Computed values

| formula | symmetry | system | functional | remark | result | expt. |
|---|---|---|---|---|---|---|
| ZnZr | #221 | - | DFT (r2SCAN) | - | electronic density of states near the Fermi level (within about 0.2 eV) 0.233 states/eV per atom; ⟨vF⟩ 3.532 10⁵ m/s | - |
| RhB2 | Pmmn | - | vdW-DF-cx | - | electronic density of states near the Fermi level (within about 0.2 eV) 0.473 states/eV per atom | - |
| In3Al2Sb3P2 | #12 | - | DFT (r2SCAN) | doubtful | electronic density of states near the Fermi level (within about 0.2 eV) 0.310 states/eV per atom | - |
| V6MnRu | #123 | - | MS-PBEl | - | electronic density of states near the Fermi level (within about 0.2 eV) 0.814 states/eV per atom | - |
| MnRhBi3 | #65 | - | DFT-PBEsol | doubtful: it relaxed to a cell whose proportions differ from the given one's by over 8% | electronic density of states near the Fermi level (within about 0.2 eV) 0.543 states/eV per atom; spin polarization near the Fermi level -7.38 %; max. atomic spin moment ms 3.734 μ_B | - |
| Ti3Cr2C2N3 | I4mm | at 12 GPa | DFT-PBEsol | - | electronic density of states near the Fermi level (within about 0.2 eV) 0.469 states/eV per atom; spin polarization near the Fermi level 1.99 %; max. atomic spin moment ms 2.189 μ_B | - |
| La2Cd6SiGe | #38 | - | DFT-PBEsol | - | electronic density of states near the Fermi level (within about 0.2 eV) 0.286 states/eV per atom | - |
| TaFe4Hg | #216 | in the unit cell of TaFe4Zn | DFT (r2SCAN) | - | electronic density of states near the Fermi level (within about 0.2 eV) 0.597 states/eV per atom; spin polarization near the Fermi level -4.35 %; Voigt–Reuss–Hill shear modulus 113.7 GPa; aggregate Young's modulus Y (VRH) 291.2 GPa; elastic stiffness coefficient c11 346.0 GPa; elastic stiffness coefficient c12 159.3 GPa | - |
| VRu5 | #65 | - | OFR2 | - | electronic density of states near the Fermi level (within about 0.2 eV) 1.085 states/eV per atom | - |
| Co2B | #140 | -1.2% isotropic strain within the (001) plane | DFT (r2SCAN) | - | electronic density of states near the Fermi level (within about 0.2 eV) 0.437 states/eV per atom; spin polarization near the Fermi level -41.59 %; max. atomic spin moment ms 1.419 μ_B | unstrained Co2B (tetragonal CuAl2-type, I4/mcm): ordered moment 0.8 μB (for Co) |
| ScPd5In2 | #139 | - | DFT-PBEsol | - | electronic density of states near the Fermi level (within about 0.2 eV) 0.310 states/eV per atom | - |
| Sc6GaSi | P-6m2 | - | DFT-PBEsol | - | electronic density of states near the Fermi level (within about 0.2 eV) 1.560 states/eV per atom | - |
| SrBaTiVO6 | #216 | in the unit cell of SrBaZrVO6 | DFT-PBEsol | - | electronic density of states near the Fermi level (within about 0.2 eV) 0.337 states/eV per atom; spin polarization near the Fermi level 61.74 %; max. atomic spin moment ms 0.774 μ_B | - |
| PbO2 | #225 | 4.5 GPa | GW (G₀W₀@PBEsol) | - | electronic density of states near the Fermi level (within about 0.2 eV) 0.253 states/eV per atom; ⟨vF⟩ 2.266 10⁵ m/s | - |
| Ba4Pt2AuZn | P-6m2 | +2.4% biaxial strain in the (11-20) plane, other dimensions held | WC | - | electronic density of states near the Fermi level (within about 0.2 eV) 0.628 states/eV per atom; ΔE vs. the undeformed cell 8.726 meV/atom; mean in-plane stress σ∥ (positive = tensile) 1.549 GPa | - |
| Tl3GaAlSb5 | Imm2 | -1.6% biaxial strain in the (010) plane | OFR2 | - | electronic density of states near the Fermi level (within about 0.2 eV) 0.052 states/eV per atom | - |
| Au4In3Sb3 | #156 | -1% isotropic strain within the (0001) plane | DFT-PBEsol | - | electronic density of states near the Fermi level (within about 0.2 eV) 0.367 states/eV per atom; ΔE vs. the undeformed cell 1.497 meV/atom; mean in-plane stress σ∥ (positive = tensile) -1.007 GPa | - |
| ordered Sn0.5Si3.5C | #8 | - | r²SCAN-L | - | electronic density of states near the Fermi level (within about 0.2 eV) 0.028 states/eV per atom | - |
| Co3Pd2Pt3 | #156 | - | hybrid DFT (HSE06) | - | electronic density of states near the Fermi level (within about 0.2 eV) 0.515 states/eV per atom; spin polarization near the Fermi level -50.02 %; max. atomic spin moment ms 2.321 μ_B | - |
| Hf3Zr3PtSb2 | #189 | - | optB88-vdW | - | electronic density of states near the Fermi level (within about 0.2 eV) 0.666 states/eV per atom | - |
| Y3PdZn2 | #123 | -1.2% [001] uniaxial strain | DFT-PBEsol | - | electronic density of states near the Fermi level (within about 0.2 eV) 0.676 states/eV per atom; ΔE vs. the undeformed cell 0.832 meV/atom; uniaxial normal stress (compression negative) -0.839 GPa | - |
| IrPt5 | #12 | 8 GPa | DFT-PBEsol | - | electronic density of states near the Fermi level (within about 0.2 eV) 1.499 states/eV per atom | - |
| Ca2IrBiO6 | P-1 | on the lattice of Sr2IrBiO6 | DFT-PBEsol | - | electronic density of states near the Fermi level (within about 0.2 eV) 0.619 states/eV per atom; spin polarization near the Fermi level -21.69 %; max. atomic spin moment ms 0.430 μ_B | - |
| V7Ge | #139 | - | DFT (LDA) | - | electronic density of states near the Fermi level (within about 0.2 eV) 1.396 states/eV per atom | - |